Computed values

Q: What does optB88-vdW give for InAg3 [I4/mmm, tetragonal]?
A: The electronic DOS in a window of about ±0.2 eV centered on the Fermi energy is 0.305 states/eV per atom and the average Fermi velocity is 11.99 10⁵ m/s.

Q: What does DFT (PBE) give for an isolated sheet of Ge4TeSe3?
A: The E_vac − E_VBM is 4.4 eV.

Experimentally, HfO2 (P21/c) has a volume of 11.53 Å³/atom (diffraction).
Q: What does MACE-MPA-0 (machine-learned potential) give for t-HfO2?
A: The atomic volume is 11 A^3/atom.

Task: estimate the DFT (PBEsol) result for In substituting for Si in willemite-II Si3N4 [I-43d] (1 in 12) (remark: doubtful: it includes the strain energy of another functional's geometry).
Answer: substitution energy 4.8 eV

Task: estimate the DFT (PBEsol) result for neutral antisite In on the Al sublattice (InAl) in InAlP2 [P-4m2, tetragonal] (32-atom cell, from the pure elements).
Answer: formation energy E_f 0.7 eV

Task: estimate the r2SCAN meta-GGA result for the (0001) Pt2Si3 surface [P63/mmc, hexagonal] (18.1 Å film).
Answer: electronic DOS in a window of about ±0.2 eV centered on the Fermi energy 0.291 states/eV per atom

Task: estimate the DFT (PBEsol) result for the (0001) Pt2Ga3 surface [P-3m1, trigonal] (20.9 Å film).
Answer: mean distance to the closest neighbouring atom 2.552 Å, slab thickness between the outermost nuclei 19.29 Å and shortest nearest-neighbor distance 2.490 Å

Q: What does DFT (PBEsol) give for InAlSb2 [P-4m2, tetragonal]?
A: The length of lattice vector a is 4.487 Å and the c-axis length is 6.323 Å.

Task: estimate the HSE06@PBE result for the (001) Si surface (21.7 Å film, hydrogen-capped).
Answer: E_vac − E_CBM 3.7 eV

Q: What does PW91 give for Sn4GeC3 [P-43m, cubic]?
A: The formation energy per atom is 0.8 eV/atom.

Task: estimate the DFT (PBEsol) result for a neutral K vacancy (VK) in orthorhombic KNbO3 (30-atom cell).
Answer: calculated maximum gap around the Fermi energy 2.004 eV and calculated occupied-unoccupied gap 0.000 eV

Q: What does PET-OMat-S (machine-learned potential) give for As replacing Ge (AsGe) in zincblende SiGe (1 in 16)?
A: The substitution energy is 0.2 eV.

Q: What does r²SCAN+rVV10 give for a (11-20)-oriented slab of CoFe (about 9 Å thick, with Mn for the outermost Fe)?
A: The calculated energy band gap is 0.0 eV.

Q: What does r2SCAN meta-GGA give for ScAlSi2O7 [C2, monoclinic]?
A: The length of lattice vector a is 6.313 Å, the cell parameter along the b axis is 8.125 Å, the c-axis length is 4.583 Å, the density is 3.469 g/cm³, the mean distance to the closest neighbouring atom is 1.690 Å and the average distance from Al to its 6 nearest neighbors is 1.925 Å.

Task: estimate the DFT (PBE) result for the (100) YSc2InN4 surface [I-4m2, tetragonal] (9.4 Å film).
Answer: E_vac − E_VBM 3.7 eV

Task: estimate the WC result for the (101) θ-Al2Cu surface [I4/mcm, tetragonal] (7.6 Å film) (remark: doubtful: it includes the strain energy of another functional's geometry).
Answer: surface energy γ 1.3 J m-2

Task: estimate the DFT-LDA result for Ti3Co2PtGeSi2 [Amm2, orthorhombic] (remark: doubtful: it includes the strain energy of another functional's geometry).
Answer: mixing energy relative to Ti3Co3GeSi2 and Ti3Pt3GeSi2 in the P31m structure -0.609 meV/atom

Q: What does rSCAN give for the (010) CsRbCu2O4 surface [Amm2, orthorhombic] (12.7 Å film)?
A: The E_vac − E_VBM is 3.9 eV.

Task: estimate the HSE03 result for the (11-20) HgZnSeTe surface [P3m1, trigonal] (10.8 Å film).
Answer: calculated energy band gap 1.4 eV

Task: estimate the PET-MAD-S 1.6 (machine-learned potential) result for the (11-20) ZnSiN2 surface [P3m1, trigonal] (4.6 Å film).
Answer: surface energy γ 1.5 J m-2

Q: What does r²SCAN+rVV10 give for a (100) film of GeTe (about 12 Å thick, with Cd for the outermost Ge)?
A: The calculated energy band gap is 0.0 eV.

Task: estimate the HSE06@PBE result for Mg3CdHg2Zn2Te8 [C2, monoclinic].
Answer: calculated energy band gap 1.7 eV

Q: What does DFT (PBE) give for La7Ni3 [P63mc, hexagonal]?
A: The electronic DOS in a window of about ±0.4 eV centered on the Fermi energy is 1.181 states/eV per atom.

Task: estimate the DFT (PBE) result for Fe substituting for Ga (site 2 of 2) in Ga3Al2P2As3 [Imm2] (6.67% Fe).
Answer: length of lattice vector a 3.975 Å, cell parameter along the b axis 19.94 Å, c-axis length 5.653 Å, ⟨dNN⟩ (dopant site, 4-fold coordination) 2.370 Å and ΔV_atom/V_atom -0.357 %

Q: What does PET-MAD-S 1.6 (machine-learned potential) give for the (010) surface plane of thenardite (Na2SO4) [Fddd, orthorhombic] (9.8 Å film)?
A: The surface energy γ is 0.5 J m-2.

Task: estimate the r2SCAN meta-GGA result for the (010) TiGeSi surface [P21/c, monoclinic] (4.9 Å film).
Answer: work function 3.9 eV

Q: What does DFT (PBE) give for NaHg2SI [P4/mmm, tetragonal] (remark: doubtful)?
A: The electronic DOS in a window of about ±0.4 eV centered on the Fermi energy is 0.164 states/eV per atom.

Q: What does DFT (PBE) give for the (11-20) CoCuSi4 surface [R-3m, rhombohedral] (5.8 Å film)?
A: The electronic DOS in a window of about ±0.2 eV centered on the Fermi energy is 0.517 states/eV per atom.

Task: estimate the PET-OMat-S (machine-learned potential) result for Bi substituting for Ge in ZrGeO4 [P4/nbm] (1 in 4).
Answer: substitution energy 3.4 eV

Task: estimate the rev-vdW-DF2 result for a neutral Se-on-Mo antisite (next to 6 Se) in MoSeTe [P-6m2] (24-atom cell, from the pure elements).
Answer: formation energy E_f 4.3 eV

Task: estimate the HSE06 hybrid DFT result for Si replacing As (SiAs) in K3As [P63/mmc, hexagonal] (1 in 6) (remark: doubtful).
Answer: net spin magnetic moment per cell 1.001 Bohr magnetons

Q: What does MACE-MPA-0 (machine-learned potential) give for the neutral Al self-interstitial (Al(i)) in Al2NP [P3m1, trigonal] (36-atom cell, from the pure elements)?
A: The formation energy E_f is 1.9 eV.